DFT results

Compound  Space group  Method  Bulk modulus [GPa]  lab value
Co2Si  Pnma  DFT-r2SCAN  235  -
Ir2SnAs4Te  Pnnm  DFT-r2SCAN  121  -
Sr2BeMnO5  Imma  DFT-r2SCAN  146  -
KPdSe  P21/c  DFT-r2SCAN  27  -
Ti4Ir2O  Fd-3m  DFT-r2SCAN  221  bulk modulus 251.8 GPa
Ba5W4O15  R-3m  r2SCAN+rVV10  104  -
Li3Ru2IrAl6  P-3m1  DFT-r2SCAN  137  -
Sr5O4Te  Cmmm  DFT-r2SCAN  66  -